{"formula": "CuSnZn₂O₄", "sg": "Pmm2, No. 25", "xc": "DFT (r2SCAN)", "magnetic moment [μ_B/atom]": 0.12}
{"formula": "Ti₃VC₂P₂", "sg": "P-3m1, No. 164", "xc": "PET-OMat-S (machine-learned potential)", "incompressibility [GPa]": 188}
{"formula": "Mn2FeSi", "sg": "P4/mmm", "xc": "PBEsol+DMFT", "largest persistent d-electron local moment in the paramagnet [μ_B]": 1.846, "largest instantaneous d-shell magnetic moment [μ_B]": 2.558}
{"formula": "U₂Pd₂Sn", "sg": "P4/mbm, No. 127", "xc": "DFT (r2SCAN)", "calculated energy gap [eV]": 0.00, "observed": "band gap 0 eV (a metal, no gap)"}
{"formula": "CoPtPd₂", "sg": "Pmmm, No. 47", "xc": "DFT (PBEsol)", "lowest q = 0 optical phonon frequency ν_opt (minus sign if imaginary) [cm⁻¹]": 102.3}
{"formula": "ordered CdS₀.₄Se₀.₆", "sg": "I4/mmm, No. 139", "case": "under uniaxial strain of -3.6% in the [001] direction", "xc": "DFT (PBEsol)", "volume per atom [Å³ per atom]": 21.0}
{"formula": "Zn₈SeS₃Te₄", "sg": "C2, No. 5", "xc": "DFT (r2SCAN)", "volume per atom [Å³ per atom]": 24.1}
{"formula": "Si₉C₇", "sg": "R3m, No. 160", "case": "at p = 1 GPa", "xc": "r2SCAN+rVV10", "change in cell volume [%]": -0.885}